Compound & Space group & Case & Theory & Remark & Result & measured \\
\hline
Al$_{2}$ScN$_{3}$ & P6$_{3}$mc, no. 186 & sheared by +3.38% between the [1-100] and [11-20] axes & r2SCAN & - & low-frequency dielectric constant 10.2 & - \\
NbReMo2Se8 & Imm2 & - & GFN1-xTB (tight binding) & doubtful: it relaxed to a cell whose proportions differ from the given one's by over 8% & lowest q = 0 optical phonon frequency ν$_{opt}$ (minus sign if imaginary) 17.86 cm⁻¹ & - \\
W$_{2}$Pb$_{6}$O$_{10}$Br$_{3}$Cl & Amm2, no. 38 & +2% axial strain in the [001] direction & PET-OMat-S (machine-learned potential) & - & strain energy 0.727 meV atom⁻¹; uniaxial stress σ (positive in tension) 0.560 GPa & - \\
PbSrBa$_{2}$O & P4/mmm, no. 123 & (001) plane strained biaxially by +3.6%, remaining dimensions unchanged & PET-MAD-S 1.6 (machine-learned potential) & without LO-TO splitting & highest Γ-point phonon frequency 185 cm⁻¹ & - \\
Ga2AlP3 & I-4m2 & +2% biaxial strain in the (110) plane & GW (G₀W₀@PBE) & - & theoretical bandgap 2.00 eV & - \\
Sn$_{2}$GeSiO$_{8}$ & P2, no. 3 & - & SevenNet-0 (machine-learned potential) & - & lowest q = 0 optical phonon frequency ν$_{opt}$ (minus sign if imaginary) 140.0 cm⁻¹ & - \\
SnO & - & 2D sheet, at the lattice parameters of CdO & PBE & - & avg. NN distance r$_{NN}$ 2.177 angstrom; separation of the outermost nuclei along the surface normal 2.874 angstrom; ⟨d⟩ from the Sn site to its 5 NNs 2.347 angstrom & - \\
spinel In$_{2}$ZnO$_{4}$ & - & +1% axial strain in the [111] direction & LDA & doubtful & directionally averaged hole effective mass (harmonic mean) 1.603 m_0 & - \\
ordered Sn$_{0.25}$Si$_{0.75}$O$_{2}$ & C2, no. 5 & -0.5% axial strain in the [001] direction & LDA & - & electron band mass 0.67 m_0 & - \\
RhZr & Pm-3m, no. 221 & - & optB88-vdW & - & volume 17.8 A^3/atom & volume = 17.24 Å³/atom (diffraction) \\
Mo$_{3}$WS$_{4}$Se$_{4}$ & Cm, no. 8 & uniaxial strain ∥ [001]: +4.5%, transverse dimensions constant & PBE+D3(BJ) & - & avg. NN distance r$_{NN}$ 2.455 angstrom; minimum first-shell distance around W 2.422 angstrom; distance from W to its farthest first-shell neighbor 2.535 angstrom & - \\
MgCu2-type Al$_{2}$Sc & - & +1.5% axial strain in the [111] direction & r2SCAN & - & DOS near E$_{F}$ (about ±0.2 eV) 0.554 states/eV per atom & - \\
In2SeS & R3m & - & LDA & - & heat of formation -0.54 eV/atom & - \\
V$_{2}$Se$_{8}$I & I422, no. 97 & -0.75% axial strain in the [110] direction & PET-MAD-S 1.6 (machine-learned potential) & - & volume 26.8 A^3/atom & - \\
CuPt-ordered Ga2PAs & R3m & - & PET-MAD-S 1.6 (machine-learned potential) & - & heat of formation -0.47 eV/atom & - \\
In2AsSb & P3m1 & +1.5% uniaxial strain along [0001] & PBE & - & volume 33.0 A^3/atom & - \\
GeSi$_{2}$N$_{4}$ & Cc, no. 9 & -0.8% axial strain in the [100] direction & GFN1-xTB (tight binding) & - & strain energy 0.358 meV atom⁻¹; uniaxial stress σ (positive in tension) -1.318 GPa & - \\
AlGaCu$_{2}$S$_{4}$ & I-4, no. 82 & +2.25% isotropic strain within the (001) plane & PBE & - & electron band mass 0.17 m_0 & - \\
GaIn$_{2}$NAs$_{2}$ & Imm2, no. 44 & +0.8% isotropic strain within the (010) plane & LDA & - & DOS near E$_{F}$ (about ±0.2 eV) 0.105 states/eV per atom; strain energy 1.165 meV atom⁻¹; mean in-plane normal stress in the tension-positive convention 1.104 GPa & - \\
rock-salt ScN & Fm-3m & - & PET-OMat-S (machine-learned potential) & - & volume 11.5 A^3/atom & volume = 10.94 Å³/atom (diffraction) \\
ordered In$_{0.5}$Ga$_{0.5}$As & Cm, no. 8 & (001) plane strained biaxially by -3%, remaining dimensions unchanged & PBEsol & doubtful & strain energy 22.77 meV atom⁻¹ & - \\
AlGa$_{5}$P$_{6}$ & P3m1, no. 156 & -1% axial strain in the [1-100] direction & MACE-MPA-0 (machine-learned potential) & - & volume 20.9 A^3/atom & - \\
VSnS4 & P2/m & +0.8% uniaxial strain along [001] & PBE+D3(BJ) & - & volume 19.5 A^3/atom & - \\
WSSe & - & sheet & LDA & doubtful & EA 4.20 eV & - \\
Sc4Ir2InAl & Pmmm & - & PET-OMat-S (machine-learned potential) & - & heat of formation -0.73 eV/atom & - \\
Hf$_{2}$N$_{2}$O & Cc, no. 9 & - & r2SCAN & doubtful: two programs disagree under PBEsol & heat of formation -2.51 eV/atom & - \\
wurtzite ZnSe & P63mc & +0.5% uniaxial strain along [0001] & PBEsol & doubtful & average high-frequency dielectric constant 7.329; isotropically averaged refractive index n(λ → ∞) 2.707 & unstrained ZnSe (F-43m): electronic permittivity = 5.7, refractive index = 2.4 (at 2500 nm) \\
SbScO3 & P4mm & - & rev-vdW-DF2 & - & directionally averaged hole effective mass (harmonic mean) 0.575 m_0 & - \\
ordered Ta$_{0.75}$Nb$_{0.25}$C & Cmmm, no. 65 & +3% isotropic strain within the (001) plane & SCAN & - & DOS near E$_{F}$ (about ±0.2 eV) 0.327 states/eV per atom & - \\
Al$_{4}$KO$_{6}$I & P6/mmm, no. 191 & - & MACE-MPA-0 (machine-learned potential) & without LO-TO splitting & highest Γ-point phonon frequency 1046 cm⁻¹ & - \\
B2 HgLu & - & - & PBE & - & crystallographic density D$_{x}$ 12.85 g cm⁻³; avg. NN distance r$_{NN}$ 3.159 angstrom; cell parameter a 3.648 angstrom; ⟨d⟩ from the Hg site to its 8 NNs 3.159 angstrom & a = 3.607 Å (diffraction) \\
Pt4AuCuSn2 & Amm2 & - & PET-OMat-S (machine-learned potential) & without LO-TO splitting & highest Γ-point phonon frequency 172 cm⁻¹ & - \\